DFT results

When a sheet of CrTe2I in C2/m (1 layer) is calculated with rVV10, the ionization potential is 5.27 eV.
When the (010) surface of Cs2Li3At5 in C2/m (9.6 Å film) is calculated with HSE06, the ionization potential is 6.02 eV.
When a sheet of InCrS3 in Cmc21 (1 layer) is calculated with r²SCAN, the ionization potential is 6.56 eV.
We ran PBEsol+U on Y2NiF8(0 0 1) in C2/m (8.6 Å film) and found that its ionization potential is 6.89 eV.
When P substituting for As in a sheet of InAsS3 (1 in 4) is calculated with GGA-PBEsol, the ionization potential is 5.67 eV.
We ran optB88-vdW on a (101) film of RbIF (about 8 Å thick (on the ordered crystal's own axes)) and found that its ionization potential is 4.18 eV.
We ran HSE06 on the (001) surface of Ca2GeS4 in Fddd (7.5 Å film) and found that its ionization potential is 6.94 eV.
We ran HLE16 on a sheet of α-magnesium dichloride (2 layers) and found that its ionization potential is 10.11 eV.
We ran BEEF-vdW on Li3Ba2TaN4(0 0 1) in C2/c (4.8 Å film) and found that its ionization potential is 2.76 eV.
When CuSbSe(1 0 0) in Pmn21 (3.8 Å film) is calculated with GGA-PBEsol, the ionization potential is 4.61 eV.
When a sheet of SiP is calculated with r²SCAN, the ionization potential is 6.10 eV.
When NbVO5(0 1 0) in P21/m (3.7 Å film) is calculated with GGA-PBEsol, the ionization potential is 6.99 eV.
When the (1 0 1) surface plane of cassiterite (stannic oxide) (5.3 Å film) is calculated with r²SCAN, the ionization potential is 7.59 eV. Experiment gives SnO2 (rutile, P42/mnm) an ionisation energy of 8.5 eV.
We ran GGA-PBEsol on K2MnHgCl6(1 1 0) in P-1 (14.4 Å film) (remark: not the ground state) and found that its ionization potential is 5.95 eV.
We ran HSE06 on the (101) surface of CdSe in P42/mnm (11.2 Å film) and found that its ionization potential is 6.28 eV. Experimentally, CdSe (wurtzite, P63mc) has an ionisation energy of 6.62 eV (photothreshold).
When MgHg2SSe2(0 1 0) in Cmc21 (10.9 Å film) is calculated with GGA-PBEsol, the ionization potential is 5.68 eV.